Calculated properties

r2SCAN meta-GGA run on BaLaFe2O6 (P4/mmm) finished: cell volume per atom = 12.1 Å³/atom
r2SCAN+rVV10 run on MgPdTe (F-43m) finished: cell volume per atom = 21.2 Å³/atom
DFT (PBE) run on TlCu2O4 (I41/a) finished: cell volume per atom = 11.4 Å³/atom
r2SCAN meta-GGA run on AgCsTe (Pnma) finished: cell volume per atom = 46.2 Å³/atom
r2SCAN+U run on diiron trioxide (Cmc2₁) finished: cell volume per atom = 15.9 Å³/atom; vs measured: Fe2O3 (R-3c): volume 10.06 Å³/atom (diffraction)
r2SCAN+U run on BrF₂Mn (P4/mmm) finished: cell volume per atom = 19.4 Å³/atom
HSEsol run on RbK2AlP2 (Ibam) finished: cell volume per atom = 29.5 Å³/atom
r2SCAN+rVV10 run on BiFTe (P6₃mc) finished: cell volume per atom = 26.9 Å³/atom
r2SCAN meta-GGA run on chalcopyrite CaGeN₂ finished: cell volume per atom = 13.1 Å³/atom
r2SCAN meta-GGA run on Sr2HoNbO6 (I4/m) finished: cell volume per atom = 14.0 Å³/atom
DFT (PBE) run on Cs₂I₉Rb₇ (Fmmm) finished: cell volume per atom = 84.9 Å³/atom
r2SCAN meta-GGA run on O₁₅Sr₃Ta₅ (P4/mmm) finished: cell volume per atom = 13.6 Å³/atom
r2SCAN meta-GGA run on CuRbS₃U (Cmcm) finished: cell volume per atom = 25.3 Å³/atom; vs measured: volume 24.64 Å³/atom (153 K, diffraction)
HSE06 hybrid DFT run on GeO2 (I41/amd) finished: cell volume per atom = 10.3 Å³/atom; vs measured: GeO2 (P42/mnm): volume 9.23 Å³/atom (diffraction)
DFT (PBE) run on IrSc₂ (Fddd) finished: cell volume per atom = 20.3 Å³/atom
r2SCAN meta-GGA run on Ba2Bi4O9 (Cm) finished: cell volume per atom = 17.6 Å³/atom